Y2Fe3Co (P63/mmc) by DFT (PBE) → maximum local moment m_max 2.18 μB, magnetic polarization J 0.77 T, absolute spin polarisation at the Fermi level 18 %, magnetic energy difference ΔE = E_other − EFM (lowest-energy other order) 66 meV per magnetic atom
Na2EuPt2 (P-3m1) by DFT (PBE) → maximum local moment m_max 6.57 μB, magnetic polarization J 0.64 T, absolute spin polarisation at the Fermi level 84 %, magnetic energy difference ΔE = E_other − EFM (lowest-energy other order) 1 meV per magnetic atom
orthorhombic LaFeO3 by r2SCAN+rVV10 → maximum local moment m_max 3.79 μB, magnetic polarization J 0.00 T, magnetic energy difference ΔE = E_other − EFM (lowest-energy other order) -320 meV per magnetic atom; vs experiment: ordered moment 4.6 μB (for Fe), saturation magnetisation 0.008294 T (weak ferromagnetism of canted antiferromagnet)
Co9Se8 (P1) by r2SCAN meta-GGA → maximum local moment m_max 2.16 μB, magnetic polarization J 0.04 T, absolute spin polarisation at the Fermi level 8 %, magnetic energy difference ΔE = E_other − EFM (lowest-energy other order) -89.3 meV per magnetic atom
YMnGe (P4/nmm) by r2SCAN meta-GGA → maximum local moment m_max 3.78 μB, magnetic polarization J 0.00 T, absolute spin polarisation at the Fermi level 0.0 %, magnetic energy difference ΔE = E_other − EFM (lowest-energy other order) -115 meV per magnetic atom
CaFe2O5 (C2/c) by r2SCAN meta-GGA → maximum local moment m_max 3.24 μB, magnetic polarization J 0.00 T, magnetic energy difference ΔE = E_other − EFM (lowest-energy other order) -114 meV per magnetic atom
CuFe2O4 (Cm) by r2SCAN meta-GGA → maximum local moment m_max 3.81 μB, magnetic polarization J 0.16 T, absolute spin polarisation at the Fermi level 100 %, magnetic energy difference ΔE = E_other − EFM (lowest-energy other order) -161.9 meV per magnetic atom; vs experiment: CuFe2O4 (spinel): saturation magnetisation 0.163 T (298 K)
Na4CrO2F3 (C2/m) by r2SCAN+rVV10 → maximum local moment m_max 2.39 μB, magnetic polarization J 0.00 T, magnetic energy difference ΔE = E_other − EFM (lowest-energy other order) -15.4 meV per magnetic atom
RbFeF4 (P-62m) by r2SCAN+U → maximum local moment m_max 4.00 μB, magnetic polarization J 0.00 T, magnetic energy difference ΔE = E_other − EFM (lowest-energy other order) -74 meV per magnetic atom
HfMnAs (Pnma) by r2SCAN meta-GGA → maximum local moment m_max 2.92 μB, magnetic polarization J 0.00 T, absolute spin polarisation at the Fermi level 0.0 %, magnetic energy difference ΔE = E_other − EFM (lowest-energy other order) -15 meV per magnetic atom
RaMn(CO3)F2 (P63/m) by r2SCAN meta-GGA → maximum local moment m_max 4.11 μB, magnetic polarization J 0.00 T, magnetic energy difference ΔE = E_other − EFM (lowest-energy other order) -9 meV per magnetic atom
LiLaTc2O6 (R-3) by r2SCAN meta-GGA → maximum local moment m_max 1.51 μB, magnetic polarization J 0.00 T, magnetic energy difference ΔE = E_other − EFM (lowest-energy other order) -275 meV per magnetic atom
Tl3Mo2Cl9 (R3m) by r2SCAN+rVV10 → maximum local moment m_max 1.65 μB, magnetic polarization J 0.00 T
Sr2VWO6 (I4/m) by HSE06 hybrid DFT → maximum local moment m_max 1.98 μB, magnetic polarization J 0.00 T, magnetic energy difference ΔE = E_other − EFM (lowest-energy other order) -90 meV per magnetic atom
Ni3V2S6 (C2/m) by r2SCAN meta-GGA → maximum local moment m_max 1.95 μB, magnetic polarization J 0.00 T, absolute spin polarisation at the Fermi level 0.0 %, magnetic energy difference ΔE = E_other − EFM (lowest-energy other order) -135 meV per magnetic atom
PbFeGaO4 (C2) by r2SCAN+U → maximum local moment m_max 3.70 μB, magnetic polarization J 0.00 T, magnetic energy difference ΔE = E_other − EFM (lowest-energy other order) -224.4 meV per magnetic atom
CuCoMnF6 (Pc) by r2SCAN+U → maximum local moment m_max 4.15 μB, magnetic polarization J 0.00 T, magnetic energy difference ΔE = E_other − EFM (lowest-energy other order) -41 meV per magnetic atom
Pu2Pt3Au (R-3m) by DFT (PBE) → maximum local moment m_max 5.17 μB, magnetic polarization J 1.08 T, absolute spin polarisation at the Fermi level 93 %, magnetic energy difference ΔE = E_other − EFM (lowest-energy other order) 28 meV per magnetic atom
NiFeO(PO4) (C2/c) by PBE+U → maximum local moment m_max 3.89 μB, magnetic polarization J 0.00 T, magnetic energy difference ΔE = E_other − EFM (lowest-energy other order) -75 meV per magnetic atom
AuTcCl6 (P-1) by r2SCAN meta-GGA → maximum local moment m_max 1.81 μB, magnetic polarization J 0.00 T, magnetic energy difference ΔE = E_other − EFM (lowest-energy other order) -8 meV per magnetic atom
Ba2CrRuO6 (P63mc) by r2SCAN meta-GGA → maximum local moment m_max 1.86 μB, magnetic polarization J 0.35 T
Fe3Co4As (Im-3m) by r2SCAN meta-GGA → maximum local moment m_max 3.15 μB, magnetic polarization J 2.02 T, absolute spin polarisation at the Fermi level 26 %, magnetic energy difference ΔE = E_other − EFM (lowest-energy other order) 279 meV per magnetic atom
Sr2MnWO6 (P21/c) by r2SCAN meta-GGA → maximum local moment m_max 4.12 μB, magnetic polarization J 0.00 T, magnetic energy difference ΔE = E_other − EFM (lowest-energy other order) -20.8 meV per magnetic atom; vs experiment: ordered moment 4.54 μB (for Mn, 2.4 K, neutron powder diffraction)
FeNiP (P-62m) by r2SCAN meta-GGA → maximum local moment m_max 1.52 μB, magnetic polarization J 0.00 T, absolute spin polarisation at the Fermi level 0.0 %, magnetic energy difference ΔE = E_other − EFM (lowest-energy other order) -20 meV per magnetic atom